Calculated properties

We ran SCAN on tetragonal Mg4SSeTe2 [P-42m] (biaxially strained by +0.5% in the (001) plane) and found that its energy difference ΔE with respect to the unstrained lattice is 0.126 meV atom⁻¹ and its avg. in-plane stress (+ = tension) is 0.232 GPa.

When GeO2 [I-4m2] (-1% biaxial strain in the (100) plane) is calculated with PBE, the volume is 17.6 Å³/atom. Experiment gives unstrained GeO2 (P42/mnm) a volume of 9.26 Å³/atom (diffraction).

We ran PBEsol on rock-salt nickelous oxide (fixed MnO cell) and found that its magnetic moment is 0.90 μ_B/atom.

When trigonal Ga2SeTe [P3m1] (biaxially strained by +1.6% in the (0001) plane) is calculated with r2SCAN+D3(BJ), the (0001) out-of-plane strain is -0.924 %.

When 10H-carborundum [P3m1] (ε_[1-100] = +2.4%, uniaxial) is calculated with PBE, the calculated min. direct gap is 3.031 eV. Experimentally, unstrained SiC (cubic, F-43m) has a smallest direct gap of 6.0 eV (300 K).

We ran PBE on tetragonal CGe4Si5 [I-4m2] (+2% biaxial strain parallel to (001), zero out-of-plane strain) and found that its energy difference ΔE with respect to the unstrained lattice is 9.153 meV atom⁻¹ and its avg. in-plane stress (+ = tension) is 3.716 GPa.

We ran PBEsol on TiSi2O6 [C2] (+1.6% uniaxial strain along [010]) (remark: doubtful) and found that its electron effective mass is 5.00 mₑ.

When ScInGa2O6 [R3] (-1.5% biaxial strain in the (0001) plane) is calculated with PBE, the calculated min. direct gap is 3.131 eV.

We ran CHGNet 0.3.0 (machine-learned potential) on trigonal Ba2S6VZr [P-3m1] (biaxially strained by +1.5% in the (11-20) plane) and found that its volume is 25.4 Å³/atom.

We ran PBEsol on tetragonal HfSe4Zr [I-4m2] (ε_[001] = +1.5%, uniaxial) (remark: without LO-TO splitting) and found that its maximum zone-center phonon frequency (no LO-TO splitting) is 207 cm-1.

When trigonal Au3Bi2PS6 [P-3m1] is calculated with TPSS (remark: doubtful), the density of states within about 0.4 eV of the Fermi energy is 0.239 states/eV per atom.

We ran LDA on cubic perovskite strontium titanium trioxide (biaxially strained by +1% in the (001) plane) and found that its electron effective mass is 0.56 mₑ. In the lab, SrTiO3 (Pm-3m) shows an electron mass of 1.8 mₑ (roughly, a density-of-states mass, at light doping, below 9 K, from the electronic specific heat, on Nb-doped single crystals).

We ran r2SCAN+rVV10 on orthorhombic GeHf2O8Sn [Immm] (biaxially strained by -2.4% in the (001) plane) and found that its volume is 11.0 Å³/atom.

When MgZnAl4O8 [F-43m] is calculated with SevenNet-0+D3(BJ) (machine-learned potential), the bulk elastic modulus is 189 GPa.

We ran MACE-MPA-0+D3(BJ) (machine-learned potential) on LiH [Fm-3m] (-2% biaxial strain in the (111) plane) and found that its energy difference ΔE with respect to the unstrained lattice is 3.144 meV atom⁻¹ and its avg. in-plane stress (+ = tension) is -3.535 GPa.

We ran r2SCAN on orthorhombic Ir2Ti3W3 [Pmm2] (biaxially strained by -1.2% in the (001) plane) and found that its density of states within about 0.2 eV of the Fermi energy is 0.572 states/eV per atom, its energy difference ΔE with respect to the unstrained lattice is 8.293 meV atom⁻¹ and its avg. in-plane stress (+ = tension) is -7.052 GPa.

When Ga3Al2BN6 [P3m1] is calculated with PBE, the electron effective mass is 0.26 mₑ.

When PtMoS4 [P-6m2] is calculated with rev-vdW-DF2, the ΔH_f is -0.49 eV atom⁻¹.

We ran r2SCAN on Hf4Sn2SiGeO16 [P-4m2] (+0.8% uniaxial strain along [110]) and found that its volume is 12.1 Å³/atom.

When perovskite strontium tin oxide [Pnma] is calculated with PBE, the d_max from Sr to its first coordination shell is 2.885 Å.

When monoclinic Ge3N8Sn3 [Pm] is calculated with PET-OMAD-S (machine-learned potential), the volume is 14.2 Å³/atom.

When cubic Cl8MnNa6 [Fm-3m] (ε_[110] = -1.5%, uniaxial) is calculated with PBEsol, the largest local spin magnetic moment μ_spin is 4.335 Bohr magnetons, the energy difference ΔE with respect to the unstrained lattice is 0.510 meV atom⁻¹ and the uniaxial stress (tension positive) is -0.475 GPa.

When 1T-platinum disulphide (fixed PtSe2 cell) is calculated with rev-vdW-DF2 (remark: without LO-TO splitting), the maximum zone-center phonon frequency (no LO-TO splitting) is 299 cm-1. When PtS2 (P-3m1) is measured, the highest zone-centre phonon is 343 cm⁻¹ (film, Raman).

When orthorhombic Au3Cu3Sn2 [Amm2] (shear strain of +4.5% between the [010] and [100] directions) is calculated with PET-OMat-S (machine-learned potential), the energy difference ΔE with respect to the unstrained lattice is 1.454 meV atom⁻¹ and the τ is 0.594 GPa.